Relaxed structures from a DFT study of Au on Mo's site in MoSe2 (P63/mmc)

They can include metastable forms and reference structures, such as a clean host or a free molecule. Learned potentials proposed many of the starting structures, and made any amorphous part.

A periodic cell (AuMo37Se76, charge +1), relaxed in r2SCAN+rVV10 with forces of up to 0.11 eV/Å left:
114
Lattice="-11.5687 -8.5875 0 -13.2214 5.725 0 -6.6107 0 -13.0926" pbc="T T T"
Se -16.303 -7.727 -11.603
Se -8.468 0.871 -11.592
Se -24.758 -4.751 -11.474
Se -9.981 -1.955 -11.522
Se -26.385 -1.906 -11.494
Se -23.128 -1.878 -11.467
Se -13.234 -1.896 -11.473
Se -18.173 0.948 -11.48
Se -24.803 0.966 -11.465
Se -21.486 0.962 -11.484
Se -14.863 0.958 -11.479
Se -11.601 0.959 -11.505
Se -19.828 3.808 -11.505
Se -16.452 3.758 -11.524
Se -21.467 -4.71 -11.446
Se -14.889 -4.728 -11.442
Se -19.822 -1.894 -11.439
Se -16.528 -1.904 -11.443
Se -18.186 -4.817 -11.309
Au -18.165 -7.282 -10.007
Mo -8.368 -0.998 -9.874
Mo -18.068 4.723 -9.874
Mo -14.759 -6.632 -9.827
Mo -26.43 -3.822 -9.824
Mo -23.127 -3.778 -9.796
Mo -13.223 -3.787 -9.796
Mo -24.779 -0.942 -9.803
Mo -21.49 -0.914 -9.802
Mo -18.17 -0.923 -9.788
Mo -14.863 -0.924 -9.803
Mo -11.569 -0.949 -9.823
Mo -23.139 1.92 -9.819
Mo -19.829 1.913 -9.834
Mo -16.517 1.908 -9.819
Mo -13.217 1.92 -9.816
Mo -10.023 1.973 -9.826
Mo -19.842 -3.755 -9.724
Mo -16.522 -3.756 -9.72
Se -16.448 -7.641 -8.232
Se -21.473 0.992 -8.152
Se -8.325 0.966 -8.244
Se -16.498 3.802 -8.152
Se -13.214 3.83 -8.154
Se -19.829 3.853 -8.224
Se -14.852 -4.761 -8.123
Se -11.561 -4.75 -8.147
Se -21.507 -4.747 -8.117
Se -26.411 -1.918 -8.142
Se -23.13 -1.871 -8.133
Se -13.214 -1.881 -8.143
Se -9.934 -1.91 -8.149
Se -19.847 -1.822 -8.112
Se -16.5 -1.828 -8.109
Se -18.183 0.991 -8.148
Se -14.861 0.979 -8.147
Se -11.589 0.955 -8.144
Se -18.181 -4.603 -8.047
Se -18.175 -6.677 -4.936
Se -14.868 -6.679 -4.929
Se -11.566 -6.679 -4.924
Se -23.135 -3.814 -4.929
Se -19.829 -3.813 -4.935
Se -16.521 -3.813 -4.933
Se -13.217 -3.816 -4.927
Se -9.917 -3.817 -4.927
Se -21.486 -0.953 -4.928
Se -18.176 -0.954 -4.933
Se -14.868 -0.955 -4.928
Se -11.567 -0.956 -4.927
Se -8.263 -0.954 -4.934
Se -4.955 -0.953 -4.936
Se -19.832 1.911 -4.934
Se -16.524 1.907 -4.932
Se -13.218 1.908 -4.93
Se -9.911 1.905 -4.934
Se -14.87 4.772 -4.929
Mo -13.217 -7.634 -3.268
Mo -21.479 -4.771 -3.276
Mo -18.174 -4.767 -3.277
Mo -14.869 -4.766 -3.271
Mo -11.566 -4.77 -3.265
Mo -8.261 -4.767 -3.272
Mo -23.134 -1.907 -3.266
Mo -19.828 -1.906 -3.274
Mo -16.522 -1.907 -3.272
Mo -13.216 -1.909 -3.267
Mo -9.912 -1.907 -3.27
Mo -6.608 -1.906 -3.277
Mo -18.178 0.956 -3.275
Mo -14.87 0.954 -3.272
Mo -11.564 0.954 -3.272
Mo -8.257 0.954 -3.275
Mo -4.956 0.955 -3.275
Mo -16.525 3.816 -3.275
Mo -13.217 3.816 -3.272
Se -14.876 -6.676 -1.617
Se -11.566 -6.68 -1.604
Se -23.131 -3.822 -1.614
Se -19.827 -3.816 -1.617
Se -16.525 -3.815 -1.614
Se -13.217 -3.817 -1.606
Se -9.915 -3.816 -1.608
Se -6.609 -3.814 -1.615
Se -21.477 -0.95 -1.614
Se -18.177 -0.952 -1.615
Se -14.872 -0.954 -1.611
Se -11.564 -0.954 -1.609
Se -8.258 -0.954 -1.614
Se -4.958 -0.954 -1.618
Se -16.527 1.907 -1.617
Se -13.218 1.907 -1.613
Se -9.909 1.907 -1.617
Se -6.607 1.911 -1.617
Se -14.874 4.766 -1.614

A periodic cell (AuMo37Se76, charge +1), relaxed in r2SCAN+rVV10:
114
Lattice="-11.5687 -8.5875 0 -13.2214 5.725 0 -6.6107 0 -13.0926" pbc="T T T"
Se -16.415 -7.734 -11.51
Se -24.788 -4.782 -11.484
Se -21.499 -4.78 -11.476
Se -14.88 -4.77 -11.465
Se -18.201 -4.604 -11.514
Se -26.386 -1.93 -11.505
Se -23.135 -1.914 -11.479
Se -19.839 -1.863 -11.494
Se -13.219 -1.912 -11.483
Se -9.935 -1.93 -11.484
Se -16.511 -1.84 -11.509
Se -11.587 0.947 -11.476
Se -8.295 0.921 -11.453
Se -24.797 0.952 -11.486
Se -21.503 0.95 -11.485
Se -18.189 0.966 -11.477
Se -14.871 0.953 -11.484
Se -19.853 3.796 -11.48
Se -16.501 3.79 -11.501
Mo -14.78 -6.742 -9.825
Au -17.659 -6.368 -9.84
Mo -26.433 -3.823 -9.82
Mo -23.147 -3.825 -9.817
Mo -13.219 -3.816 -9.821
Mo -19.917 -3.741 -9.819
Mo -16.532 -3.691 -9.824
Mo -24.784 -0.955 -9.819
Mo -11.579 -0.964 -9.816
Mo -8.297 -0.996 -9.808
Mo -21.49 -0.947 -9.818
Mo -18.171 -0.939 -9.819
Mo -14.869 -0.95 -9.819
Mo -23.156 1.893 -9.818
Mo -19.856 1.9 -9.817
Mo -16.52 1.906 -9.819
Mo -13.235 1.904 -9.818
Mo -9.945 1.891 -9.807
Mo -18.168 4.644 -9.821
Se -16.432 -7.725 -8.152
Se -21.499 -4.774 -8.153
Se -14.883 -4.773 -8.183
Se -11.578 -4.774 -8.153
Se -23.136 -1.912 -8.157
Se -13.222 -1.916 -8.154
Se -21.503 0.949 -8.151
Se -11.596 0.946 -8.153
Se -8.315 0.909 -8.157
Se -18.187 0.965 -8.159
Se -14.873 0.952 -8.153
Se -19.847 3.794 -8.151
Se -13.221 3.807 -8.153
Se -18.202 -4.623 -8.143
Se -26.393 -1.928 -8.138
Se -19.838 -1.864 -8.145
Se -9.94 -1.936 -8.146
Se -16.513 -1.847 -8.132
Se -16.501 3.792 -8.139
Se -18.178 -6.68 -4.936
Se -14.871 -6.681 -4.931
Se -11.568 -6.68 -4.927
Se -23.139 -3.816 -4.93
Se -19.831 -3.816 -4.933
Se -16.525 -3.816 -4.933
Se -13.22 -3.818 -4.931
Se -9.915 -3.817 -4.93
Se -21.486 -0.953 -4.929
Se -18.179 -0.953 -4.931
Se -14.873 -0.954 -4.932
Se -11.568 -0.954 -4.934
Se -8.264 -0.953 -4.936
Se -4.957 -0.955 -4.93
Se -19.833 1.909 -4.93
Se -16.527 1.909 -4.93
Se -13.223 1.91 -4.931
Se -9.917 1.908 -4.938
Se -14.875 4.772 -4.928
Mo -13.221 -7.633 -3.268
Mo -21.485 -4.772 -3.276
Mo -18.178 -4.772 -3.275
Mo -14.873 -4.772 -3.273
Mo -11.567 -4.771 -3.27
Mo -8.262 -4.771 -3.271
Mo -23.137 -1.907 -3.269
Mo -19.831 -1.908 -3.274
Mo -16.525 -1.908 -3.274
Mo -13.221 -1.908 -3.274
Mo -9.914 -1.907 -3.275
Mo -6.611 -1.907 -3.273
Mo -18.179 0.956 -3.273
Mo -14.874 0.954 -3.272
Mo -11.568 0.956 -3.275
Mo -8.264 0.956 -3.278
Mo -4.957 0.955 -3.273
Mo -16.526 3.818 -3.27
Mo -13.223 3.817 -3.272
Se -14.874 -6.68 -1.611
Se -11.569 -6.679 -1.608
Se -23.137 -3.819 -1.614
Se -19.832 -3.818 -1.619
Se -16.526 -3.818 -1.616
Se -13.222 -3.816 -1.614
Se -9.915 -3.813 -1.613
Se -6.61 -3.815 -1.613
Se -21.482 -0.955 -1.612
Se -18.178 -0.954 -1.616
Se -14.874 -0.955 -1.615
Se -11.568 -0.952 -1.617
Se -8.263 -0.951 -1.617
Se -4.958 -0.952 -1.613
Se -16.527 1.909 -1.613
Se -13.222 1.909 -1.614
Se -9.916 1.908 -1.617
Se -6.611 1.908 -1.617
Se -14.875 4.771 -1.608

A periodic cell (AuMo37Se76, charge -3), relaxed in r2SCAN+rVV10:
114
Lattice="-11.5687 -8.5875 0 -13.2214 5.725 0 -6.6107 0 -13.0926" pbc="T T T"
Se -24.746 -4.778 -11.478
Se -21.446 -4.76 -11.471
Se -14.887 -4.773 -11.465
Se -18.17 -4.624 -11.539
Se -26.359 -1.941 -11.524
Se -23.093 -1.895 -11.487
Se -13.232 -1.912 -11.487
Se -9.954 -1.925 -11.501
Se -19.82 -1.83 -11.514
Se -16.514 -1.835 -11.525
Se -24.79 0.944 -11.483
Se -11.607 0.926 -11.523
Se -21.48 0.992 -11.486
Se -18.17 0.999 -11.486
Se -14.863 0.969 -11.495
Se -16.46 3.806 -11.507
Se -16.401 -7.62 -11.423
Se -8.345 0.976 -11.424
Se -19.819 3.843 -11.445
Mo -19.834 -3.7 -9.855
Mo -16.507 -3.69 -9.857
Mo -14.677 -6.697 -9.816
Mo -26.395 -3.822 -9.82
Mo -23.097 -3.804 -9.83
Mo -13.223 -3.815 -9.831
Mo -8.357 -1.05 -9.799
Mo -24.757 -0.978 -9.827
Mo -11.588 -0.957 -9.822
Mo -21.457 -0.902 -9.829
Mo -18.159 -0.909 -9.837
Mo -14.881 -0.923 -9.833
Mo -23.157 1.915 -9.823
Mo -19.824 1.931 -9.819
Mo -16.492 1.928 -9.826
Mo -13.211 1.886 -9.827
Mo -10.075 1.909 -9.814
Mo -18.055 4.67 -9.798
Au -18.16 -7.338 -9.73
Se -18.163 -4.719 -8.259
Se -14.905 -4.755 -8.206
Se -11.576 -4.783 -8.171
Se -21.429 -4.742 -8.196
Se -23.09 -1.897 -8.171
Se -19.808 -1.853 -8.165
Se -16.523 -1.858 -8.157
Se -13.242 -1.916 -8.17
Se -21.481 0.981 -8.161
Se -18.166 0.982 -8.169
Se -14.865 0.96 -8.163
Se -19.819 3.82 -8.167
Se -13.168 3.809 -8.172
Se -16.327 -7.678 -8.111
Se -26.348 -1.94 -8.117
Se -9.975 -1.944 -8.131
Se -11.621 0.926 -8.119
Se -8.429 0.917 -8.111
Se -16.441 3.782 -8.125
Se -19.83 -3.816 -4.951
Se -16.527 -3.817 -4.952
Se -18.177 -6.679 -4.949
Se -14.869 -6.678 -4.936
Se -11.567 -6.674 -4.929
Se -23.138 -3.813 -4.935
Se -13.22 -3.815 -4.936
Se -9.919 -3.818 -4.929
Se -21.487 -0.954 -4.934
Se -18.181 -0.953 -4.941
Se -14.87 -0.954 -4.935
Se -11.57 -0.957 -4.934
Se -8.265 -0.958 -4.938
Se -4.955 -0.956 -4.939
Se -19.835 1.907 -4.937
Se -16.526 1.909 -4.934
Se -13.222 1.912 -4.934
Se -9.916 1.91 -4.941
Se -14.87 4.772 -4.932
Mo -13.219 -7.633 -3.271
Mo -21.482 -4.767 -3.277
Mo -18.177 -4.766 -3.287
Mo -14.875 -4.766 -3.277
Mo -11.57 -4.766 -3.265
Mo -8.264 -4.771 -3.273
Mo -23.136 -1.907 -3.27
Mo -19.832 -1.91 -3.279
Mo -16.527 -1.911 -3.282
Mo -13.221 -1.911 -3.27
Mo -9.915 -1.909 -3.27
Mo -6.609 -1.909 -3.276
Mo -18.18 0.956 -3.275
Mo -14.873 0.957 -3.273
Mo -11.569 0.955 -3.277
Mo -8.261 0.953 -3.283
Mo -4.957 0.954 -3.28
Mo -16.525 3.818 -3.273
Mo -13.22 3.818 -3.27
Se -14.876 -6.677 -1.614
Se -11.568 -6.676 -1.604
Se -23.134 -3.816 -1.609
Se -19.828 -3.818 -1.62
Se -16.528 -3.815 -1.617
Se -13.223 -3.817 -1.602
Se -9.917 -3.816 -1.601
Se -6.612 -3.816 -1.611
Se -21.482 -0.956 -1.609
Se -18.178 -0.955 -1.619
Se -14.878 -0.955 -1.616
Se -11.568 -0.952 -1.61
Se -8.26 -0.952 -1.616
Se -4.959 -0.953 -1.615
Se -16.528 1.908 -1.613
Se -13.22 1.908 -1.609
Se -9.913 1.909 -1.621
Se -6.61 1.912 -1.624
Se -14.874 4.773 -1.608

A periodic cell (AuMo17Se36, charge -3), relaxed in r2SCAN+rVV10 with forces of up to 0.10 eV/Å left:
54
Lattice="9.916 0 0 4.958 8.5875 0 0 0 13.0926" pbc="T T T"
Se 1.818 0.844 1.549
Se 6.581 3.821 1.524
Se 9.949 3.894 1.485
Se 11.634 6.706 1.5
Se 4.986 0.917 1.588
Se 8.301 0.985 1.59
Se 3.296 3.742 1.642
Se 8.316 6.668 1.573
Se 5.02 6.712 1.654
Mo 6.596 1.942 3.195
Mo 4.981 4.747 3.244
Mo 8.243 4.752 3.158
Mo 11.583 4.878 3.204
Mo 10.024 7.567 3.232
Mo 3.378 1.79 3.314
Mo 6.763 7.592 3.316
Mo 13.18 7.574 3.261
Au 10.343 1.533 3.653
Se 9.946 3.77 4.787
Se 5.12 0.904 4.903
Se 8.238 0.925 4.914
Se 3.288 3.788 4.878
Se 6.64 3.811 4.871
Se 8.393 6.543 4.895
Se 5.001 6.668 4.899
Se 11.615 6.646 4.966
Se 2.121 0.663 5.273
Se 3.315 1.916 8.179
Se 6.61 1.914 8.177
Se 9.92 1.916 8.163
Se 4.955 4.777 8.172
Se 8.259 4.773 8.174
Se 11.563 4.776 8.168
Se 6.606 7.625 8.175
Se 9.909 7.641 8.173
Se 13.216 7.643 8.161
Mo 1.659 0.952 9.825
Mo 4.964 0.959 9.841
Mo 8.27 0.957 9.829
Mo 3.303 3.828 9.834
Mo 6.61 3.825 9.835
Mo 9.916 3.83 9.836
Mo 4.952 6.691 9.833
Mo 8.261 6.685 9.838
Mo 11.572 6.686 9.834
Se 3.3 1.908 11.499
Se 6.624 1.907 11.507
Se 9.919 1.911 11.489
Se 4.952 4.779 11.499
Se 8.261 4.773 11.501
Se 11.565 4.777 11.501
Se 6.606 7.641 11.5
Se 9.916 7.634 11.498
Se 13.219 7.65 11.503

A periodic cell (AuMo17Se36, charge -3), relaxed in r2SCAN+rVV10 with forces of up to 0.17 eV/Å left:
54
Lattice="9.916 0 0 4.958 8.5875 0 0 0 13.0926" pbc="T T T"
Se 9.902 4.161 1.352
Se 1.725 0.788 1.555
Se 4.978 0.904 1.569
Se 3.265 3.736 1.647
Se 4.92 6.584 1.65
Se 8.231 6.686 1.616
Se 6.641 3.731 1.685
Se 11.594 6.74 1.657
Se 8.335 0.918 1.794
Au 10.002 2.334 3.076
Mo 11.501 4.787 3.245
Mo 3.368 1.772 3.267
Mo 6.502 1.783 3.339
Mo 4.937 4.689 3.299
Mo 8.3 4.814 3.286
Mo 6.575 7.486 3.3
Mo 9.879 7.652 3.302
Mo 13.227 7.504 3.37
Se 1.558 0.888 4.869
Se 3.229 3.726 4.891
Se 6.647 3.749 4.921
Se 4.904 0.896 5.036
Se 4.953 6.551 4.996
Se 11.523 6.628 4.963
Se 8.233 6.672 4.969
Se 8.138 0.801 5.104
Se 9.874 3.998 5.079
Se 13.228 7.646 8.145
Se 3.299 1.903 8.152
Se 6.613 1.91 8.154
Se 9.917 1.917 8.161
Se 4.953 4.769 8.159
Se 8.262 4.774 8.156
Se 11.569 4.776 8.159
Se 6.603 7.645 8.152
Se 9.909 7.642 8.156
Mo 1.654 0.959 9.825
Mo 4.956 0.962 9.821
Mo 8.268 0.961 9.817
Mo 3.307 3.811 9.821
Mo 6.608 3.822 9.821
Mo 9.917 3.832 9.825
Mo 4.958 6.681 9.823
Mo 8.257 6.688 9.817
Mo 11.573 6.696 9.813
Se 3.302 1.904 11.493
Se 6.615 1.908 11.487
Se 9.913 1.917 11.489
Se 4.955 4.771 11.486
Se 8.254 4.777 11.476
Se 11.574 4.785 11.477
Se 6.607 7.636 11.488
Se 9.914 7.632 11.48
Se 13.222 7.64 11.479

A periodic cell (AuMo37Se76, charge -2, atomic moments summing to 0.9 μB), relaxed in r2SCAN+rVV10:
114
Lattice="-11.5687 -8.5875 0 -13.2214 5.725 0 -6.6107 0 -13.0926" pbc="T T T"
Se -18.208 -4.593 -11.593
Se -24.802 -4.738 -11.492
Se -21.52 -4.719 -11.506
Se -14.91 -4.736 -11.486
Se -26.411 -1.9 -11.531
Se -23.142 -1.852 -11.503
Se -13.267 -1.868 -11.5
Se -9.985 -1.881 -11.507
Se -19.864 -1.812 -11.531
Se -16.553 -1.807 -11.545
Se -24.824 0.987 -11.496
Se -21.515 1.024 -11.499
Se -18.218 1.027 -11.5
Se -14.908 1.006 -11.509
Se -11.642 0.971 -11.529
Se -16.514 3.849 -11.513
Se -16.463 -7.571 -11.409
Se -8.358 1.034 -11.405
Se -19.863 3.892 -11.441
Mo -19.895 -3.706 -9.893
Mo -16.547 -3.671 -9.887
Mo -18.202 -0.889 -9.859
Mo -14.72 -6.643 -9.819
Mo -26.446 -3.786 -9.83
Mo -23.151 -3.761 -9.847
Mo -13.258 -3.771 -9.845
Mo -8.404 -0.988 -9.795
Mo -24.802 -0.934 -9.841
Mo -21.499 -0.875 -9.845
Mo -14.922 -0.888 -9.849
Mo -11.623 -0.917 -9.833
Mo -23.186 1.948 -9.835
Mo -13.257 1.928 -9.84
Mo -19.866 1.959 -9.827
Mo -16.544 1.957 -9.839
Mo -10.107 1.976 -9.825
Mo -18.093 4.728 -9.793
Au -18.194 -7.261 -9.68
Se -18.197 -4.76 -8.321
Se -21.49 -4.692 -8.204
Se -14.935 -4.706 -8.214
Se -11.613 -4.742 -8.184
Se -23.137 -1.856 -8.185
Se -19.847 -1.851 -8.196
Se -13.282 -1.871 -8.185
Se -16.566 -1.838 -8.18
Se -21.519 1.006 -8.172
Se -18.209 1.001 -8.184
Se -14.909 0.994 -8.178
Se -13.218 3.848 -8.185
Se -19.863 3.854 -8.169
Se -16.342 -7.663 -8.082
Se -26.39 -1.899 -8.127
Se -10.02 -1.914 -8.141
Se -8.483 0.941 -8.098
Se -11.659 0.973 -8.135
Se -16.481 3.809 -8.133
Se -18.177 -6.68 -4.95
Se -19.83 -3.817 -4.952
Se -16.527 -3.817 -4.952
Se -14.869 -6.677 -4.938
Se -11.567 -6.674 -4.935
Se -23.139 -3.814 -4.94
Se -13.22 -3.816 -4.94
Se -9.919 -3.817 -4.935
Se -21.486 -0.954 -4.941
Se -18.18 -0.953 -4.946
Se -14.871 -0.954 -4.94
Se -11.57 -0.956 -4.937
Se -8.265 -0.958 -4.94
Se -4.955 -0.957 -4.941
Se -19.834 1.907 -4.942
Se -16.526 1.908 -4.938
Se -13.222 1.912 -4.937
Se -9.917 1.911 -4.941
Se -14.87 4.771 -4.935
Mo -13.218 -7.632 -3.277
Mo -21.483 -4.767 -3.281
Mo -18.177 -4.769 -3.29
Mo -14.874 -4.766 -3.282
Mo -11.57 -4.767 -3.271
Mo -8.263 -4.771 -3.28
Mo -23.137 -1.907 -3.277
Mo -19.831 -1.909 -3.284
Mo -16.528 -1.909 -3.286
Mo -13.222 -1.911 -3.276
Mo -9.916 -1.909 -3.275
Mo -6.609 -1.909 -3.281
Mo -18.18 0.955 -3.281
Mo -14.873 0.956 -3.278
Mo -11.57 0.955 -3.28
Mo -8.261 0.954 -3.286
Mo -4.956 0.954 -3.284
Mo -16.524 3.817 -3.277
Mo -13.22 3.818 -3.274
Se -14.874 -6.677 -1.62
Se -11.567 -6.677 -1.612
Se -23.134 -3.815 -1.616
Se -19.828 -3.817 -1.626
Se -16.529 -3.815 -1.623
Se -13.223 -3.817 -1.609
Se -9.916 -3.817 -1.61
Se -6.612 -3.817 -1.618
Se -21.482 -0.956 -1.617
Se -18.179 -0.955 -1.624
Se -14.878 -0.955 -1.621
Se -11.569 -0.953 -1.616
Se -8.261 -0.952 -1.621
Se -4.958 -0.953 -1.62
Se -16.528 1.908 -1.619
Se -13.221 1.909 -1.615
Se -9.914 1.909 -1.624
Se -6.61 1.911 -1.627
Se -14.873 4.773 -1.613

A periodic cell (AuMo37Se76, atomic moments summing to 0.9 μB), relaxed in r2SCAN+rVV10 with forces of up to 0.10 eV/Å left:
114
Lattice="-11.5687 -8.5875 0 -13.2214 5.725 0 -6.6107 0 -13.0926" pbc="T T T"
Se -16.342 -7.697 -11.54
Se -24.78 -4.776 -11.476
Se -14.901 -4.754 -11.451
Se -21.486 -4.743 -11.46
Se -9.988 -1.956 -11.508
Se -26.383 -1.936 -11.517
Se -23.128 -1.901 -11.476
Se -19.834 -1.906 -11.462
Se -16.539 -1.892 -11.477
Se -13.253 -1.914 -11.476
Se -24.809 0.944 -11.473
Se -11.635 0.935 -11.509
Se -8.438 0.904 -11.526
Se -21.494 0.953 -11.486
Se -18.196 0.952 -11.477
Se -14.891 0.951 -11.483
Se -19.849 3.817 -11.482
Se -16.485 3.771 -11.509
Se -18.177 -4.77 -11.409
Au -18.176 -7.279 -9.907
Mo -14.725 -6.683 -9.826
Mo -26.435 -3.832 -9.823
Mo -23.143 -3.807 -9.81
Mo -19.866 -3.779 -9.773
Mo -13.232 -3.813 -9.812
Mo -16.533 -3.743 -9.779
Mo -24.78 -0.97 -9.815
Mo -11.6 -0.962 -9.822
Mo -8.381 -1.01 -9.844
Mo -21.488 -0.932 -9.813
Mo -18.185 -0.944 -9.805
Mo -14.892 -0.934 -9.812
Mo -23.154 1.897 -9.821
Mo -19.85 1.908 -9.826
Mo -16.533 1.904 -9.819
Mo -13.244 1.901 -9.818
Mo -10.055 1.931 -9.823
Mo -18.095 4.714 -9.843
Se -16.409 -7.655 -8.191
Se -14.883 -4.769 -8.159
Se -11.579 -4.779 -8.159
Se -23.131 -1.897 -8.15
Se -13.244 -1.91 -8.155
Se -8.373 0.95 -8.2
Se -21.49 0.965 -8.153
Se -18.2 0.97 -8.157
Se -19.85 3.837 -8.196
Se -13.223 3.81 -8.158
Se -21.509 -4.758 -8.143
Se -18.183 -4.666 -8.095
Se -26.393 -1.938 -8.126
Se -19.846 -1.872 -8.137
Se -16.528 -1.863 -8.124
Se -9.969 -1.937 -8.147
Se -11.628 0.933 -8.135
Se -14.89 0.96 -8.149
Se -16.503 3.792 -8.147
Se -18.177 -6.678 -4.939
Se -14.871 -6.677 -4.93
Se -11.567 -6.677 -4.927
Se -23.138 -3.814 -4.93
Se -19.832 -3.816 -4.939
Se -16.524 -3.815 -4.938
Se -13.22 -3.815 -4.93
Se -9.918 -3.816 -4.93
Se -21.486 -0.954 -4.931
Se -18.179 -0.953 -4.935
Se -14.871 -0.954 -4.93
Se -11.569 -0.955 -4.929
Se -8.265 -0.954 -4.935
Se -4.956 -0.953 -4.935
Se -19.833 1.91 -4.935
Se -16.526 1.908 -4.932
Se -13.222 1.91 -4.929
Se -9.915 1.907 -4.934
Se -14.872 4.771 -4.928
Mo -13.219 -7.633 -3.269
Mo -21.483 -4.77 -3.275
Mo -18.177 -4.768 -3.28
Mo -14.873 -4.767 -3.272
Mo -11.568 -4.769 -3.267
Mo -8.263 -4.768 -3.274
Mo -23.136 -1.907 -3.269
Mo -19.831 -1.908 -3.276
Mo -16.526 -1.908 -3.275
Mo -13.22 -1.909 -3.269
Mo -9.915 -1.908 -3.271
Mo -6.61 -1.907 -3.277
Mo -18.18 0.956 -3.275
Mo -14.873 0.955 -3.271
Mo -11.568 0.954 -3.272
Mo -8.261 0.954 -3.277
Mo -4.958 0.955 -3.275
Mo -16.527 3.817 -3.273
Mo -13.22 3.817 -3.27
Se -14.876 -6.677 -1.615
Se -11.567 -6.678 -1.606
Se -23.133 -3.818 -1.612
Se -19.829 -3.817 -1.619
Se -16.528 -3.815 -1.615
Se -13.22 -3.817 -1.607
Se -9.915 -3.816 -1.608
Se -6.612 -3.814 -1.615
Se -21.481 -0.951 -1.615
Se -18.178 -0.953 -1.617
Se -14.874 -0.955 -1.612
Se -11.567 -0.954 -1.61
Se -8.261 -0.953 -1.616
Se -4.96 -0.953 -1.616
Se -16.528 1.908 -1.615
Se -13.22 1.908 -1.611
Se -9.913 1.908 -1.617
Se -6.611 1.911 -1.619
Se -14.875 4.771 -1.611

A periodic cell (AuMo17Se36, charge +1), relaxed in HSE06:
54
Lattice="9.916 0 0 4.958 8.5875 0 0 0 13.0926" pbc="T T T"
Se 1.912 0.849 1.522
Se 4.968 0.887 1.493
Se 8.04 0.909 1.555
Se 8.334 6.611 1.595
Se 11.521 6.638 1.6
Se 4.957 6.681 1.62
Se 3.266 3.836 1.656
Se 6.642 3.856 1.663
Se 9.906 3.78 1.795
Au 9.929 1.393 3.056
Mo 3.493 1.881 3.235
Mo 6.42 1.918 3.239
Mo 6.725 7.59 3.21
Mo 13.126 7.605 3.23
Mo 4.954 4.769 3.268
Mo 11.566 4.848 3.321
Mo 9.926 7.641 3.273
Mo 8.207 4.863 3.382
Se 1.765 0.971 4.801
Se 8.187 1.014 4.796
Se 4.963 6.731 4.848
Se 3.293 3.808 4.899
Se 6.579 3.83 4.939
Se 4.967 0.907 5.006
Se 9.868 4.036 5.044
Se 11.564 6.716 4.952
Se 8.267 6.767 4.969
Se 3.304 1.917 8.173
Se 6.613 1.918 8.172
Se 9.917 1.915 8.172
Se 4.957 4.785 8.169
Se 8.26 4.78 8.168
Se 11.571 4.779 8.169
Se 6.608 7.645 8.173
Se 9.919 7.641 8.172
Se 13.222 7.645 8.171
Mo 1.656 0.968 9.81
Mo 4.964 0.966 9.805
Mo 8.27 0.968 9.808
Mo 3.311 3.832 9.805
Mo 6.613 3.833 9.805
Mo 9.92 3.83 9.802
Mo 4.961 6.693 9.807
Mo 8.268 6.69 9.804
Mo 11.575 6.689 9.805
Se 3.309 1.921 11.438
Se 6.609 1.921 11.438
Se 9.916 1.92 11.444
Se 4.957 4.781 11.441
Se 8.264 4.777 11.438
Se 11.567 4.777 11.44
Se 6.612 7.638 11.441
Se 9.918 7.637 11.437
Se 13.219 7.641 11.441

A periodic cell (AuMo17Se36, charge +1), relaxed in HSE06:
54
Lattice="9.916 0 0 4.958 8.5875 0 0 0 13.0926" pbc="T T T"
Se 1.889 0.848 1.514
Se 4.967 0.899 1.532
Se 8.059 0.899 1.531
Se 8.329 6.616 1.593
Se 11.521 6.629 1.609
Se 4.96 6.686 1.611
Se 3.274 3.844 1.655
Se 6.63 3.863 1.659
Se 9.894 3.772 1.779
Au 9.928 1.374 3.064
Mo 3.429 1.896 3.236
Mo 6.479 1.918 3.241
Mo 6.721 7.596 3.213
Mo 13.136 7.614 3.228
Mo 4.948 4.792 3.267
Mo 11.557 4.833 3.333
Mo 9.92 7.628 3.273
Mo 8.227 4.851 3.363
Se 1.747 0.957 4.825
Se 8.206 1.004 4.816
Se 3.307 3.817 4.908
Se 6.58 3.836 4.93
Se 4.963 6.734 4.857
Se 11.567 6.723 4.945
Se 4.963 0.919 4.965
Se 8.269 6.75 4.963
Se 9.876 4.029 5.051
Se 3.305 1.918 8.173
Se 6.613 1.918 8.172
Se 9.917 1.916 8.171
Se 4.957 4.785 8.169
Se 8.26 4.781 8.169
Se 11.571 4.78 8.169
Se 6.609 7.645 8.173
Se 9.918 7.641 8.172
Se 13.222 7.645 8.171
Mo 1.656 0.968 9.81
Mo 4.963 0.967 9.805
Mo 8.269 0.968 9.809
Mo 3.31 3.832 9.805
Mo 6.613 3.833 9.805
Mo 9.92 3.83 9.802
Mo 4.961 6.693 9.807
Mo 8.267 6.69 9.804
Mo 11.574 6.69 9.805
Se 3.309 1.921 11.438
Se 6.61 1.921 11.438
Se 9.917 1.92 11.444
Se 4.957 4.781 11.442
Se 8.265 4.778 11.439
Se 11.567 4.777 11.44
Se 6.613 7.639 11.44
Se 9.918 7.638 11.437
Se 13.22 7.641 11.441

A periodic cell (AuMo17Se36, net moment 1 μB), relaxed in HSE06 with forces of up to 0.10 eV/Å left:
54
Lattice="9.916 0 0 4.958 8.5875 0 0 0 13.0926" pbc="T T T"
Se 1.902 0.861 1.527
Se 4.962 0.896 1.522
Se 8.034 0.907 1.549
Se 8.331 6.612 1.601
Se 11.517 6.621 1.61
Se 4.961 6.703 1.625
Se 3.284 3.849 1.661
Se 6.622 3.868 1.658
Se 9.906 3.741 1.8
Au 9.92 1.351 3.066
Mo 3.462 1.911 3.242
Mo 6.446 1.939 3.245
Mo 6.735 7.598 3.219
Mo 13.117 7.608 3.231
Mo 4.953 4.799 3.271
Mo 11.572 4.828 3.331
Mo 9.922 7.625 3.275
Mo 8.218 4.837 3.357
Se 1.751 0.978 4.808
Se 8.189 1.02 4.801
Se 3.314 3.823 4.904
Se 6.575 3.842 4.929
Se 11.561 6.71 4.949
Se 4.964 6.751 4.852
Se 4.962 0.913 4.982
Se 9.885 3.989 5.044
Se 8.273 6.734 4.96
Se 3.305 1.919 8.17
Se 6.613 1.919 8.17
Se 9.917 1.917 8.168
Se 4.957 4.787 8.166
Se 8.262 4.78 8.165
Se 11.57 4.779 8.164
Se 6.609 7.645 8.17
Se 9.918 7.642 8.169
Se 13.222 7.646 8.168
Mo 1.656 0.968 9.807
Mo 4.963 0.967 9.803
Mo 8.269 0.969 9.807
Mo 3.31 3.833 9.803
Mo 6.613 3.834 9.804
Mo 9.92 3.83 9.8
Mo 4.961 6.694 9.805
Mo 8.268 6.689 9.802
Mo 11.574 6.689 9.803
Se 3.309 1.922 11.437
Se 6.61 1.922 11.437
Se 9.917 1.92 11.443
Se 4.957 4.783 11.441
Se 8.266 4.777 11.439
Se 11.567 4.777 11.439
Se 6.613 7.639 11.439
Se 9.918 7.638 11.435
Se 13.219 7.641 11.44
